Computed values

compound & symmetry & system & measured & theory & remark & V/N [Å3/atom] \\
\hline
MgNi$_{2}$O$_{4}$ & Fd$\bar{3}$m & nonmagnetic calculation & - & DFT (PBEsol) & - & 9.8 \\
Co3PdSi4 & R3 & - & - & DFT (PBEsol) & - & 11.4 \\
NbTaCSi & P4/mmm & - & - & DFT (PBE) & - & 14.2 \\
YFeCo3B & P6/mmm & - & - & DFT (PBE) & - & 12.5 \\
V$_{2}$Rh$_{3}$Ge & P6$_{3}$/mmc & - & - & DFT (PBE) & - & 14.7 \\
orthorhombic Ni$_{2}$Si & - & - & volume 10.92 Å³/atom (diffraction) & PET-MAD-S 1.6 (machine-learned potential) & - & 10.6 \\
CuBiS2 & Amm2 & - & CuBiS2 (Pnma): volume 21.85 Å³/atom (diffraction) & DFT (PBEsol) & - & 19.6 \\
ordered Sr$_{0.5}$Ca$_{0.5}$TiO$_{3}$ & P4mm & - & - & MACE-MPA-0 (machine-learned potential) & - & 12.2 \\
LiBi$_{8}$InTe$_{14}$ & P2/m & -3% [010] uniaxial strain & - & PBE+D3(BJ) & - & 31.9 \\
ZnTe & - & - & volume 28.22 Å³/atom (diffraction) & r2SCAN meta-GGA & - & 28.5 \\
2H-SiC & - & starting from the wurtzite structure & volume 10.34 Å³/atom (diffraction) & DFT (PBE) & - & 10.5 \\
2H-WSe$_{2}$ & - & biaxially strained by +1.5% in the (0001) plane & unstrained WSe2 (P63/mmc): volume 20.15 Å³/atom (diffraction) & GFN1-xTB (tight binding) & - & 19.3 \\
MnVAsP & P3m1 & pressurized to 6 GPa & - & DFT (PBEsol) & - & 13.0 \\
Cr$_{3}$RuAg$_{4}$B$_{2}$ & P4/mbm & - & - & DFT (PBE) & - & 14.8 \\
Ca$_{3}$MnReS$_{7}$ & I4mm & - & - & DFT (PBEsol) & - & 20.8 \\
calcite-type InBO$_{3}$ & - & - & volume 10.36 Å³/atom (296 K, diffraction) & DFT (PBE) & - & 10.8 \\
Zn$_{3}$As$_{2}$ & Pn$\bar{3}$m & - & volume 19.61 Å³/atom (diffraction) & r2SCAN meta-GGA & - & 20.1 \\
ordered Sn$_{0.0625}$Ge$_{0.0625}$Si$_{0.875}$ & P$\bar{4}$2m & - & - & PET-MAD-S 1.6 (machine-learned potential) & - & 21.1 \\
SiTa & I-4m2 & - & - & PET-OMAD-S (machine-learned potential) & - & 16.4 \\
ordered Cd$_{0.5}$Zn$_{0.5}$O & P3m1 & - & - & PBE+D3(BJ) & - & 14.2 \\
GaAlSe$_{3}$ & R$\bar{3}$ & - & - & DFT (PBEsol) & - & 20.8 \\
ordered CuIn$_{0.5}$Ga$_{0.5}$O$_{2}$ & P$\bar{3}$m1 & - & - & DFT (PBE) & - & 12.9 \\
ordered PbS$_{0.5}$Se$_{0.5}$ & P4/nmm & biaxially strained by +1.5% in the (001) plane & - & DFT-LDA & - & 26.9 \\
SrPbTiSnO$_{6}$ & Pmm2 & - & - & r2SCAN meta-GGA & - & 13.0 \\
YCl & R$\bar{3}$m & - & - & DFT-LDA & - & 25.5 \\
MgTe & F$\bar{4}$3m & - & MgTe (P63mc): volume 32.42 Å³/atom (diffraction) & DFT (PBEsol) & doubtful & 33.3 \\
ordered WS$_{0.5}$Se$_{1.5}$ & P$\bar{3}$m1 & P$\bar{3}$m1 chemical order, 5% hetero-pairs & - & GFN1-xTB (tight binding) & - & 18.4 \\
ZrCo$_{2}$ & Fd$\bar{3}$m & - & volume 13.89 Å³/atom (diffraction) & PET-OMat-S (machine-learned potential) & - & 13.7 \\
Sc$_{2}$PBr$_{2}$Cl & Pmmm & biaxially strained by -2% in the (010) plane & - & DFT (PBE) & - & 24.0 \\
YScInN$_{3}$ & Imm2 & - & - & DFT (PBE) & - & 13.2 \\
AsI3 & P63 & - & AsI3 (R-3): volume 40.19 Å³/atom (diffraction) & rev-vdW-DF2 & - & 38.9 \\
ScBi$_{2}$AlO$_{6}$ & R3 & - & - & DFT (PBE) & - & 12.8 \\